Simulation summary

compound, space group, case, theory, remark, result, expt.
Fe3Sb2O4Br4, No. 64, -, r²SCAN+U+rVV10, -, V/N 22 Å^3/atom, "volume 21.85 Å³/atom (293 K, diffraction)"
Ta3In(110) surface, No. 223, -, r²SCAN, -, "Ead (intact H2O, r2SCAN) -1.20 eV", -
SrIn2Te2Se2, No. 22, -, r²SCAN+rVV10, -, net spin moment 0.0 μ_B/atom, -
Cs6K7, P63/mmc, (11-20) surface, r²SCAN+rVV10, -, E_surf 0.1 J/m^2, -
Ho3CrO6, No. 148, -, r²SCAN+rVV10, -, E_form -3.6 eV per atom, -
perovskite dysprosium orthogallate, -, -, HSE06, 4f levels left out, theoretical lowest direct bandgap 5.83 eV, -
Ni2ZnSn, No. 225, -, r²SCAN, -, E_form -0.2 eV per atom, -
PrZnGe, No. 194, -, r²SCAN, -, V/N 22 Å^3/atom, -